Computed values

* tetragonal In1 Se1 (I4/mcm): r²SCAN a 8.149 Å, c 6.822 Å, calculated density 5.682 g/cm3, nearest-neighbor distance averaged over all atoms 2.819 Å, shortest In–neighbor distance in the first coordination shell 2.621 Å, largest In–ligand distance in the first coordination shell 3.465 Å; vs observed: In1 Se1 (rhombohedral, R3m): density = 5.59 g/cm³
* trigonal Au3 Cd1 Pb1 (P3m1), -1.5% uniaxial strain along [11-20]: GGA-PBEsol a 4.638 Å, c 5.858 Å, calculated density 14.07 g/cm3, nearest-neighbor distance averaged over all atoms 2.814 Å, shortest Pb–neighbor distance in the first coordination shell 2.852 Å, largest Pb–ligand distance in the first coordination shell 3.524 Å
* Se1 Zn1: r2SCAN+D3(BJ) a 5.634 Å, calculated density 5.360 g/cm3, nearest-neighbor distance averaged over all atoms 2.440 Å, min. NN distance for Zn 2.440 Å; vs observed: a = 5.667 Å (cubic), density = 5.27 g/cm³ (300 K)
* monoclinic Al2 N4 Zn1 Zr1 (Pm), at 3 GPa: GGA-PBEsol a 5.274 Å, b-axis lattice constant 3.262 Å, c 5.462 Å, calculated density 4.712 g/cm3, nearest-neighbor distance averaged over all atoms 1.914 Å, shortest Zn–neighbor distance in the first coordination shell 1.996 Å
* monoclinic O4 Si1 Sn1 (C2), -1.5% biaxial strain in the (100) plane: GGA-PBE a 5.341 Å, b-axis lattice constant 9.287 Å, c 8.867 Å, calculated density 3.183 g/cm3, nearest-neighbor distance averaged over all atoms 1.707 Å, shortest Si–neighbor distance in the first coordination shell 1.620 Å
* tetragonal Mg1 Pb4 S1 Se4 (I4mm): GGA-PBE a 4.312 Å, c 30.18 Å, calculated density 7.107 g/cm3, nearest-neighbor distance averaged over all atoms 2.856 Å
* Na3PaF8 (I4/mmm): r²SCAN a 5.422 Å, c 10.82 Å, calculated density 4.720 g/cm3, nearest-neighbor distance averaged over all atoms 2.255 Å, shortest Pa–neighbor distance in the first coordination shell 2.208 Å, largest Pa–ligand distance in the first coordination shell 2.208 Å; vs observed: a = 5.487, c = 10.89 Å (tetragonal)
* rhombohedral Al3 Ga1 Sb4 (R3m), -1.5% biaxial strain in the (0001) plane: GGA-PBE a 4.339 Å, c 43.45 Å, calculated density 4.484 g/cm3, nearest-neighbor distance averaged over all atoms 2.671 Å, shortest Ga–neighbor distance in the first coordination shell 2.670 Å, largest Ga–ligand distance in the first coordination shell 2.687 Å
* tetragonal Cu2 Ti1 Zr1 (P4mm): GGA-PBEsol a 4.390 Å, c 9.601 Å, calculated density 7.165 g/cm3, nearest-neighbor distance averaged over all atoms 2.666 Å
* tetragonal O4 Sc1 Ta1 (P-4m2), at 8 GPa: DFT-LDA a 3.432 Å, c 4.993 Å, calculated density 8.185 g/cm3, shortest Sc–neighbor distance in the first coordination shell 2.032 Å, largest Sc–ligand distance in the first coordination shell 2.032 Å, ΔV/V -3.384 %
* orthorhombic Hg2 Te3 Zn1 (Imm2): GGA-PBE a 4.589 Å, b-axis lattice constant 13.76 Å, c 6.505 Å, calculated density 6.866 g/cm3, nearest-neighbor distance averaged over all atoms 2.748 Å, shortest Te–neighbor distance in the first coordination shell 2.677 Å
* orthorhombic Co3 Fe1 (Pmm2), -2% biaxial strain in the (010) plane: GGA-PBE a 2.459 Å, b-axis lattice constant 4.162 Å, c 4.226 Å, calculated density 8.931 g/cm3, nearest-neighbor distance averaged over all atoms 2.438 Å, shortest Fe–neighbor distance in the first coordination shell 2.444 Å
* rhombohedral Ga5 In2 P7 (R3m): GGA-PBEsol a 3.931 Å, c 67.69 Å, calculated density 4.373 g/cm3, nearest-neighbor distance averaged over all atoms 2.375 Å
* tetragonal Cl1 Fe1 O3 Sr2 (P4/nmm), -3% uniaxial strain along [110]: GGA-PBEsol a 3.828 Å, c 14.52 Å, calculated density 4.914 g/cm3, nearest-neighbor distance averaged over all atoms 2.232 Å, shortest Fe–neighbor distance in the first coordination shell 1.923 Å, largest Fe–ligand distance in the first coordination shell 1.938 Å; vs observed: unstrained Cl1 Fe1 O3 Sr2 (P4/nmm): a = 3.92, c = 14.297 Å
* Ruddlesden-Popper Sr2ZrO4, +1.6% biaxial strain in the (001) plane: r²SCAN a 4.189 Å, c 12.66 Å, calculated density 4.941 g/cm3, nearest-neighbor distance averaged over all atoms 2.178 Å, shortest Zr–neighbor distance in the first coordination shell 2.094 Å, largest Zr–ligand distance in the first coordination shell 2.094 Å
* Pd2Si (Pnnm): r²SCAN a 4.368 Å, b-axis lattice constant 7.229 Å, c 2.848 Å, calculated density 8.897 g/cm3, nearest-neighbor distance averaged over all atoms 2.432 Å, shortest Si–neighbor distance in the first coordination shell 2.432 Å; vs observed: Pd2Si (hexagonal, large cell, P-62m): density = 9.46 g/cm³
* hexagonal Hf3 Sc1 (P63/mmc), -1.6% uniaxial strain along [0001]: GGA-PBE a 6.463 Å, c 4.965 Å, calculated density 10.73 g/cm3, nearest-neighbor distance averaged over all atoms 3.105 Å, shortest Sc–neighbor distance in the first coordination shell 3.106 Å, largest Sc–ligand distance in the first coordination shell 3.232 Å
* rhombohedral Al3 Au6 Eu2 (R-3c): PBE+U a 8.522 Å, c 21.95 Å; vs observed: a = 8.38, c = 21.771 Å (single crystal, powder and single-crystal X-ray diffraction)
* cinnabar-phase HgSe: GGA-PBEsol a 4.026 Å, c 9.863 Å, calculated density 10.06 g/cm3, nearest-neighbor distance averaged over all atoms 2.777 Å, min. NN distance for Hg 2.777 Å; vs observed: HgSe (sphalerite, F-43m): density = 8.239 g/cm³ (298 K, X-ray density)
* Ti8C5 (R-3m): GGA-PBEsol a 6.075 Å, c 14.73 Å, calculated density 4.689 g/cm3, nearest-neighbor distance averaged over all atoms 2.097 Å, shortest Ti–neighbor distance in the first coordination shell 2.087 Å, largest Ti–ligand distance in the first coordination shell 2.145 Å; vs observed: a = 6.115, c = 14.9 Å (trigonal ordered)
* rhombohedral Cr8 Li1 O13 (R-3): PBE+U a 7.817 Å, c 13.87 Å
* tetragonal Co8 Mn4 Pr1 (I4/mmm): GGA-PBE a 8.452 Å, c 4.548 Å
* rhombohedral Li1 Na1 Nb2 O6 (R3), -2% uniaxial strain along [0001]: GGA-PBEsol a 5.363 Å, c 13.52 Å, calculated density 4.610 g/cm3, nearest-neighbor distance averaged over all atoms 1.961 Å, shortest O–neighbor distance in the first coordination shell 1.886 Å, largest O–ligand distance in the first coordination shell 2.290 Å
* hexagonal In1 La1 Ni5 (P63/mmc): GGA-PBE a 4.945 Å, c 19.93 Å; vs observed: a = 4.957, c = 19.969 Å (single crystal, single-crystal X-ray diffraction)
* TiTaCo3Al3 (Pmm2): GGA-PBEsol a 3.617 Å, b-axis lattice constant 3.796 Å, c 7.719 Å, calculated density 7.624 g/cm3, nearest-neighbor distance averaged over all atoms 2.560 Å, shortest Ta–neighbor distance in the first coordination shell 2.632 Å
* rhombohedral Cr2 Hf2 N5 Nb1 (R3m), -1% biaxial strain in the (0001) plane: DFT-LDA a 3.036 Å, c 36.33 Å, calculated density 10.72 g/cm3, nearest-neighbor distance averaged over all atoms 2.107 Å, shortest Hf–neighbor distance in the first coordination shell 2.169 Å, largest Hf–ligand distance in the first coordination shell 2.212 Å
* Ba2Mn2VF12 (P-1): PBE+U a 5.659 Å, b-axis lattice constant 6.973 Å, c 7.756 Å
* spinel ZnGa2O4 (Fd-3m): GGA-PBE a 8.464 Å, calculated density 5.890 g/cm3, nearest-neighbor distance averaged over all atoms 2.008 Å; vs observed: a = 8.334 Å (spinel, single crystal, 298 K), density = 6.08 g/cm³ (spinel, X-ray density)
* orthorhombic Ge1 O8 Si2 Ti1 (Immm), -1% biaxial strain in the (100) plane: r²SCAN a 5.630 Å, b-axis lattice constant 6.060 Å, c 6.136 Å, calculated density 4.833 g/cm3, nearest-neighbor distance averaged over all atoms 1.803 Å, shortest O–neighbor distance in the first coordination shell 1.769 Å
* TaNb3AsP3 (Pmm2), -1.5% uniaxial strain along [100]: GGA-PBEsol a 3.284 Å, b-axis lattice constant 3.378 Å, c 11.42 Å, calculated density 8.225 g/cm3, nearest-neighbor distance averaged over all atoms 2.521 Å, shortest Ta–neighbor distance in the first coordination shell 2.524 Å
* monoclinic Au1 Br2 Cl1 Cs1 (Cm), at 2 GPa: GGA-PBEsol a 10.42 Å, b-axis lattice constant 10.51 Å, c 7.452 Å, calculated density 5.975 g/cm3, nearest-neighbor distance averaged over all atoms 2.678 Å, shortest Cl–neighbor distance in the first coordination shell 2.345 Å
* tetragonal Cu2 Hg1 Se4 Sn1 (I-4), +2% biaxial strain in the (001) plane: GGA-PBE a 5.998 Å, c 11.55 Å, calculated density 6.093 g/cm3, nearest-neighbor distance averaged over all atoms 2.504 Å, shortest Cu–neighbor distance in the first coordination shell 2.437 Å, largest Cu–ligand distance in the first coordination shell 2.471 Å; vs observed: unstrained Cu2 Hg1 Se4 Sn1 (tetragonal, I-42m): density = 6.514 g/cm³ (calculated from lattice parameters, X-ray)